Simulation summary

We ran PBE on Sb substituting for Se in a sheet of In2SeS (11.1% Sb) and found that its distance between the outermost atomic planes is 5.808 Å, its average bond length at the dopant site (3 nearest neighbors) is 2.874 Å and its ΔA_atom/A_atom is -0.112 %.
When the (1 0 0) AgCuIn4 surface [No. 97] (film thickness 10.2 Å) is calculated with PBEsol, the E_surf is 0.7 J/m2.
When the neutral V_S defect (site 2 of 3) in ordered Bi2S1.5Te1.5 [No. 1] (pure-element reservoirs, 30-atom supercell) is calculated with PET-OMat-S+D3(BJ) (machine-learned potential), the defect formation enthalpy ΔHf is 2.4 eV.
We ran HSE06@PBE on the (0 1 0) monoclinic hafnium dioxide surface [No. 14] (film thickness 7.7 Å) and found that its calculated smallest valence-to-conduction band gap at the same k-point is 3.365 eV. Experiment gives bulk HfO2 (monoclinic, P21/c) a smallest direct gap of 5.61 eV (powder, 300 K, diffuse reflectance).
When AgGaMg2S2Se2 [No. 31] is calculated with r2SCAN, the calculated bandgap is 2.4 eV.
When a two-dimensional crystal of Ga6SSe3Te2 is calculated with PBEsol, the ΔEf is -0.5 eV atom⁻¹.
When ordered Mg0.75Cd0.25O [No. 156] is calculated with PBEsol (remark: doubtful: the cell and its end members may not have kept one structure), the alloy formation enthalpy from the P63mc parent compounds CdO and MgO is 30.57 meV/atom.
When a two-dimensional crystal of Ga6S2Se3Te [No. 8] (3-layer slab) is calculated with HSE06@PBE (remark: doubtful), the ionization potential (IP) is 6.1 eV.
When a sheet of BiSbSe3 [R3m] (1 layer) is calculated with r²SCAN+D3(BJ), the calculated bandgap is 1.0 eV.
We ran PBEsol on a two-dimensional crystal of AsCrS4 (remark: not the ground state) and found that its magnetic moment is 0.5 Bohr magnetons per atom.
We ran r2SCAN on the (11-20) wurtzite aluminium phosphide surface (film thickness 9.7 Å) (remark: doubtful: it includes the strain energy of another functional's geometry) and found that its E_surf is 0.9 J/m2.
When AlN [Fm-3m] is calculated with CHGNet 0.3.0+D3(BJ) (machine-learned potential), the average volume per atom is 8 A^3/atom. In the lab, AlN (P63mc) shows a volume of 10.43 Å³/atom (diffraction).
We ran r²SCAN0 on Al5GeH18 [No. 8] (middle dopant–dopant configuration) and found that its calculated maximum gap around the Fermi energy is 2.706 eV and its calculated E_LUMO − E_HOMO is 2.706 eV.
We ran r2SCAN on the Al_Ni defect in ilmenite nickel titanium oxide [No. 148] (substituted fraction x = 1/8) and found that its energy of substitution is -3.6 eV.
When the In_Al defect in Al4Co3Rh [No. 229] (substituted fraction x = 1/16) is calculated with PW91 (remark: doubtful: it includes the strain energy of another functional's geometry), the energy of substitution is 2.2 eV.
When OS3Yb4 [No. 221] is calculated with MACE-MPA-0 (machine-learned potential), the bulk modulus B0 is 64 GPa.
When the neutral V_Al defect (3-fold site) in Al3C3Sc [No. 194] (cell size N_atoms = 42) is calculated with PBE (remark: doubtful: the moment doesn't fit the electron count, so bands are partly filled on this k-mesh), the total magnetization of the cell is 2.174 Bohr magnetons and the max. atomic spin moment ms is 0.610 Bohr magnetons.
We ran MACE-MPA-0 (machine-learned potential) on SrTe2O6 [Cmcm] and found that its average volume per atom is 15 A^3/atom.
When a (100)-cut slab of ordered W0.5Mo0.5Si2 (approximately 8 Å in thickness, {001}-oriented in the parent tetragonal frame, arsenic in place of the outermost silicon) is calculated with LDA+SOC, the DOS within ~0.2 eV of EF is 0.703 states/eV per atom.
When O8SiSn2Zr [No. 8] is calculated with PBE (remark: doubtful), the mh* (harmonic average over directions) is 7.001 m_e.
When the Bi_S defect (site 2 of 4) in MoSTe [No. 156] (8.33% Bi substitution) is calculated with LDA, the DOS within ~0.4 eV of EF is 0.237 states/eV per atom.
We ran PBE on gallium orthoniobate [No. 12] (remark: doubtful: it includes the strain energy of another functional's geometry) and found that its ΔEf is -2.3 eV atom⁻¹.
When ordered CdS0.25Se0.75 [No. 8] is calculated with PBEsol, the shortest interatomic contact is 2.539 Å.
When NbMoS3Se [P3m1] is calculated with PBE+D3(BJ), the DOS within ~0.4 eV of EF is 0.363 states/eV per atom.